DFT results

With DFT-PBEsol, we obtain for Ti2Pt [I4/mmm] an elastic Debye temperature of 368.6 K.
In experiments on ZrW2O8 (P213), the volume is 17.44 Å³/atom (diffraction). Calculations on trigonal ZrW2O8 [P-3m1, No. 164] with PET-OMat-S+D3(BJ) (machine-learned potential) yield a volume of 17 Å³/atom.
Calculations on monoclinic Ag2In2STe3 [C2, No. 5] (at a pressure of 1.5 GPa) with DFT-HSE06 (remark: without LO-TO splitting) yield a highest zone-center phonon of 302 cm-1.
With DFT-PBEsol, we obtain for Ba4MgS5 [R-3m] (on the lattice of Ba4MgSe5) (remark: without LO-TO splitting) a highest zone-center phonon of 259 cm-1.
With DFT-r2SCAN, we obtain for monoclinic La2Hf2O7 [C2/m, No. 12] a bulk modulus of 109 GPa.
With DFT-HSE06, we obtain for monoclinic AgSO3 [P21/m, No. 11] (remark: doubtful: this method may have relaxed the cell to another structure than the given one; without LO-TO splitting) a highest zone-center phonon of 1151 cm-1.
With DFT-HSE06, we obtain for triclinic Zn5S3TeSe [P1, No. 1] (remark: doubtful: it includes the strain energy of another functional's geometry) an energy of mixing from Zn5S3Se2 and Zn5S3Te2 in the C2 structure of 3.816 meV/atom.
With DFT-r2SCAN, we obtain for NaClF2 [C2/m] a static dielectric constant of 7.